When HfO2 (Fm-3m) is measured, the volume is 11.15 Å³/atom (diffraction). According to DFT (r2SCAN), cubic HfO2 [Fm-3m] has a V/N of 10.8 A^3/atom.
According to r2SCAN with HSE06 band edges, a H interstitial defect in CsNa8B21O36 [I-4, No. 82] (at the allowed chemical potentials that minimize its formation energy) has a formation energy for EF in the middle of the band gap of 1.22 eV.